## K (space group Im-3m), (111)-oriented surface, 21.4 Å film
DFT-PBE results
workfunction: 2.2 eV
experiment: K (Im-3m): work function = 2.26 eV

## orthorhombic CaBr2
DFT-PBEsol results
unit cell dimension a: 6.506 angstrom
b: 6.850 angstrom
c-axis length: 4.302 angstrom
D_calc: 3.462 g/cm^3
nearest-neighbor distance averaged over all atoms: 2.870 angstrom
average bond length from Br to its 3 closest atoms: 2.877 angstrom
experiment: a = 6.584, b = 6.871, c = 4.342 Å (diffraction, on the paper's own axes), density = 3.35 g/cm³ (298 K)

## SnGeO4 (space group Cmmm), (010)-oriented surface, 10.0 Å film
HSE06@PBE results
computed band gap: 2.2 eV

## TiCrC2 (space group R-3m), (10-10)-oriented surface, 3.4 Å film
DFT-r2SCAN results
remark: doubtful
workfunction: 4.0 eV